stibnite diantimony trisulfide
functional: DFT (LDA)
lattice constant a: 11.032 Å
lattice constant b: 3.811 Å
lattice constant c: 10.801 Å
measured: a = 11.334 Å (powder XRD, on the paper's own axes)

NaYTe4O10 (P42/nbc)
functional: HSEsol
lattice constant a: 8.907 Å
lattice constant c: 13.254 Å
measured: a = 8.934, c = 13.485 Å (298 K, diffraction)

Ni2HfGa (Fm-3m)
functional: r2SCAN+D4
lattice constant a: 6.010 Å
measured: a = 6.045 Å (diffraction)

Ni31Si12 (P321)
functional: r2SCAN+D3
lattice constant a: 6.563 Å
lattice constant c: 12.085 Å
measured: a = 6.671, c = 12.288 Å (hexagonal, X-ray diffraction)

Na3Li(SO4)2·6H2O (R3c)
functional: hybrid DFT (HSE06)
lattice constant a: 8.459 Å
lattice constant c: 30.341 Å
measured: a = 8.44, c = 30.19 Å

monoclinic CuNb₃O₈ (P2₁/c)
functional: r2SCANh
lattice constant a: 7.525 Å
lattice constant b: 5.037 Å
lattice constant c: 15.331 Å
cell angle β: 107.26 degrees
measured: a = 7.536 Å (powder X-ray diffraction, on the paper's own axes)

MnP-type IrSi (Pnma)
functional: DFT (r2SCAN)
lattice constant a: 5.536 Å
lattice constant b: 3.263 Å
lattice constant c: 6.257 Å
measured: a = 5.558, b = 3.211, c = 6.273 Å (diffraction, on the paper's own axes)

hexagonal BaSn₅ (P6/mmm)
functional: vdW-DF3-opt2
lattice constant a: 5.414 Å
lattice constant c: 7.070 Å
measured: a = 5.368, c = 7.097 Å (hexagonal, AlB2-derived variant, 300 K, powder x-ray diffraction with Si internal standard)

hauerite (manganese disulphide)
functional: BEEF-vdW
lattice constant a: 6.109 Å
measured: a = 6.1 Å (pyrite, 294 K)

penroseite (nickel diselenide)
functional: B3LYP
lattice constant a: 6.213 Å
measured: a = 5.96 Å (pyrite)

hexagonal Sc₅Ge₃ (P6₃/mcm)
functional: DFT (PBEsol)
lattice constant a: 7.877 Å
lattice constant c: 5.820 Å
measured: a = 7.94, c = 5.88 Å (hexagonal)

TiCl4 (P21/c)
functional: DFT (PBE)
remark: it relaxed far from the starting structure
lattice constant a: 10.992 Å
lattice constant b: 7.124 Å
lattice constant c: 10.980 Å
cell angle β: 103.53 degrees

cubic GdPt₂ (Fd3̄m)
functional: r2SCAN+D3
lattice constant a: 7.636 Å
measured: a = 7.634 Å (diffraction)

alpha-anhydrous sodium tetraborate
functional: DFT (r2SCAN)
lattice constant a: 6.528 Å
lattice constant b: 8.624 Å
lattice constant c: 10.471 Å
cell angle α: 93.10 degrees
cell angle β: 94.86 degrees
cell angle γ: 90.54 degrees

monoclinic LiSrBO₃ (P2₁/c)
functional: r2SCAN+D3
lattice constant a: 6.315 Å
lattice constant b: 6.750 Å
lattice constant c: 7.479 Å
cell angle β: 121.07 degrees
measured: a = 6.476, b = 6.684 Å (diffraction, on the paper's own axes)

monoclinic Mo₂S₃ (molybdenum(III) sulfide) (P2₁/m)
functional: B3LYP
lattice constant a: 6.220 Å
lattice constant b: 3.272 Å
lattice constant c: 8.798 Å
cell angle β: 103.03 degrees

hexagonal Mo₅Ge₃ (P6₃/mcm)
functional: optB86b-vdW
lattice constant a: 7.415 Å
lattice constant c: 5.115 Å

ottemannite ditin trisulfide
functional: r2SCAN+rVV10
lattice constant a: 8.974 Å
lattice constant b: 3.758 Å
lattice constant c: 14.084 Å
measured: a = 8.864, b = 3.747, c = 14.02 Å (diffraction, on the paper's own axes)

monoclinic ZrS₃ (zirconium trisulphide) (P2₁/m)
functional: B3LYP
remark: it relaxed far from the starting structure
lattice constant a: 5.271 Å
lattice constant b: 3.694 Å
lattice constant c: 13.564 Å
cell angle β: 92.45 degrees
measured: a = 5.12, b = 3.62, c = 8.98 Å (powder X-ray diffraction, on the paper's own axes)

monoclinic AlI₃ (aluminium triiodide) (P2₁/c)
functional: AM05
remark: it relaxed far from the starting structure
lattice constant a: 16.179 Å
lattice constant b: 12.804 Å
lattice constant c: 21.666 Å
cell angle β: 110.80 degrees

tetragonal Na₃WO₄Cl (P4/nmm)
functional: vdW-DF3-opt2
lattice constant a: 7.482 Å
lattice constant c: 5.311 Å
measured: a = 7.518, c = 5.36 Å (293 K, diffraction)

AuCu3-type uranium trialuminide
functional: AM05
lattice constant a: 4.208 Å
measured: a = 4.287 Å (cubic)

monoclinic CsSbSe₂ (P2₁/c)
functional: revPBE+D3
lattice constant a: 7.605 Å
lattice constant b: 10.132 Å
lattice constant c: 7.491 Å
cell angle β: 102.80 degrees

alpha-lithium iron(II) phosphate
functional: HSEsol
lattice constant a: 10.218 Å
lattice constant b: 5.950 Å
lattice constant c: 4.647 Å
measured: a = 10.324, b = 6.006, c = 4.69 Å (293 K, diffraction, on the paper's own axes)